Compound  Space group  System  expt.  Theory  Remark  Result
Ca2V3O8  C2/m  -  -  r2SCAN  -  total magnetic moment per atom 0.23 μ_B/atom
Sr2RhCoN  P4/mmm  -  -  HSE06  -  computed band gap 0.00 eV
SnSc6Te10  R-3m  -  -  SG4  doubtful: the gap is so narrow that the bands may be crossed or inverted  computed lowest direct bandgap 0.717 eV
Li2CuIn  F-43m  on the lattice of Li2AgIn  -  PBEsol  -  computed band gap 0.00 eV
Sc4RuCo  P4/mmm  +1% biaxial strain in the (001) plane  -  PBEsol  -  lattice strain Δd/d0 of the (001) planes -1.176 %
Hg6SSeTe4  P3m1  -  -  r2SCAN  -  D_calc 7.661 g/cc; mean nearest-neighbour distance 2.750 Å; a-axis length 4.529 Å; lattice constant c 22.27 Å; average of the 4 shortest interatomic distances from the Hg site 2.780 Å
Sr2GaSiP  P21/m  -  -  PET-OMat-S (machine-learned potential)  -  heat of formation -0.64 eV atom⁻¹
C12H12N2S2  P-1  -  -  DSH  -  computed lowest direct bandgap 5.139 eV
HfSnPt2S8  C2/m  -  -  PBEsol  -  electron band mass 0.35 mₑ
Sr4N2HBr  R-3m  -  -  r2SCAN  doubtful  orientationally averaged effective hole mass (harmonic average) 3.175 mₑ
Mo3Co4Ni5  P4/mmm  -1.5% uniaxial strain along [110]  -  PET-OMat-S (machine-learned potential)  -  mean atomic volume 11.7 Å^3/atom
C2H6Cd  P21/c  at 1 GPa  C2H6Cd (P21/c) at ambient pressure: volume = 11.16 Å³/atom (150 K, diffraction)  HSE06+D3  -  mean atomic volume 9.8 Å^3/atom
orthorhombic ZnSiN2  Pna21  -  -  HSE06  -  mean atomic volume 10.3 Å^3/atom
RbLiZnTe2  I-4m2  -  -  PBEsol  doubtful  orientationally averaged effective hole mass (harmonic average) 0.447 mₑ
Ta2Zn  Fmmm  -  -  r2SCAN  -  maximum distance from Ta to its first-shell neighbors 3.564 Å
Fr2KI3  P-3m1  P3m1 order with 17% unlike pairs  -  r2SCAN  -  energy relative to the P-3m1 ordering with 33% unlike pairs -0.020 meV/atom